K2NiF4-type dipotassium manganese tetrafluoride, +1.5% axial strain in the [110] direction by PBEsol+U -> total magnetic moment per atom 0.00 μB/atom
Na4CuPdF8 (space group No. 2), ε_biax = +2.4% in the (001) plane, all other strains zero by DFT-PBEsol -> total magnetic moment per atom 0.07 μB/atom
α-iron(II) sulphate, -1.2% axial strain in the [100] direction by LDA+U -> total magnetic moment per atom 0.67 μB/atom
KRb3Ni2O4 (space group No. 38), ε_biax = +2.4% in the (001) plane, all other strains zero by DFT (r2SCAN) -> total magnetic moment per atom 0.40 μB/atom
FeCoB (space group No. 46), ε_biax = +1.5% in the (001) plane, all other strains zero by DFT (LDA) -> total magnetic moment per atom 0.92 μB/atom
VHfS2Se2, 2D slab by DFT-PBEsol -> total magnetic moment per atom 0.18 μB/atom
VSnS4, 2D slab by DFT-PBEsol (remark: doubtful) -> total magnetic moment per atom 0.13 μB/atom
CrMnSi2 (space group No. 31) by DFT (LDA) -> total magnetic moment per atom 0.24 μB/atom
YReFe2Si2 (space group No. 65) by DFT-PBE -> total magnetic moment per atom 0.55 μB/atom
YVO3 (space group Pm-3m) by DFT-PBEsol (remark: doubtful) -> total magnetic moment per atom 0.09 μB/atom
CuMnCl4 (space group No. 65) by revPBE -> total magnetic moment per atom 0.67 μB/atom
Ce2TiAlO6 (space group No. 123) by DFT-PBE -> total magnetic moment per atom 0.30 μB/atom
HfTi2VS8 (space group No. 47), (100)-plane biaxial strain: +2% by hybrid DFT (HSE06) -> total magnetic moment per atom 0.08 μB/atom
La2FeScO6 (space group No. 123), keeping the La2FeAlO6 lattice by HSEsol -> total magnetic moment per atom 0.19 μB/atom
full-Heusler VCo2Si by DFT-PBEsol -> total magnetic moment per atom 0.67 μB/atom
half-Heusler MnNiSb (space group F-43m) by DFT-PBE -> total magnetic moment per atom 1.33 μB/atom [expt.: saturation moment per atom 1.28 μB (C1b)]
iron monoantimonide (space group No. 63), (001)-plane biaxial strain: -2.4% by DFT (r2SCAN) -> total magnetic moment per atom 0.00 μB/atom
FePtPd2 (space group No. 225), under 8 GPa pressure by DFT (r2SCAN) -> total magnetic moment per atom 1.03 μB/atom
L21 Co2FeGa by AM05 -> total magnetic moment per atom 1.25 μB/atom [expt.: saturation moment per atom 1.29 μB (at 4.2 or 5 K)]
CoCu (space group No. 187), uniaxially strained by +1.6% along [11-20], zero transverse strain by DFT-PBE -> total magnetic moment per atom 0.80 μB/atom
4H-barium manganese trioxide by PBE+U (remark: not the ground state) -> total magnetic moment per atom 0.60 μB/atom
Ca4CrO6 (space group C2/c) by PBE+U -> total magnetic moment per atom 0.18 μB/atom
fcc nickel, ε_biax = +1.5% in the (001) plane, all other strains zero by DFT-PBEsol -> total magnetic moment per atom 0.67 μB/atom [expt.: unstrained Ni (Fm-3m): saturation moment per atom 0.62 μB (0 K)]
manganese(IV) oxide (space group No. 102), under 8 GPa pressure by r2SCAN+rVV10 -> total magnetic moment per atom 0.00 μB/atom
Ni3Fe (space group No. 166), ε_biax = +2% in the (0001) plane, all other strains zero by DFT-PBE -> total magnetic moment per atom 1.11 μB/atom [expt.: unstrained Fe0.25Ni0.75 (Pm-3m): saturation moment per atom 1.22 μB (single crystal, 300 K, atomically ordered, volume magnetization)]
Mn2STe (space group No. 166), -2.4% axial strain in the [0001] direction by DFT-PBEsol -> total magnetic moment per atom 0.00 μB/atom
Fe3CoNi8 (space group No. 10) by DFT-PBEsol -> total magnetic moment per atom 1.27 μB/atom
FePtNi6 (space group No. 123), (110)-plane biaxial strain: +1% by rSCAN -> total magnetic moment per atom 0.95 μB/atom
Ba3AgVO6 (space group R-3c) by DFT (r2SCAN) -> total magnetic moment per atom 0.00 μB/atom
bismuth manganese trioxide (space group No. 161) by rev-vdW-DF2 -> total magnetic moment per atom 0.80 μB/atom [expt.: BiMnO3 (monoclinic distorted perovskite, C2/c): saturation moment per atom 0.72 μB (ceramic, 5 K, magnetometry)]
Cr2WMoN4 (space group No. 25), (001)-plane biaxial strain: -1.5% by DFT (r2SCAN) -> total magnetic moment per atom 0.44 μB/atom
VTaAs2Br2, 2D slab by DFT-PBE -> total magnetic moment per atom 0.22 μB/atom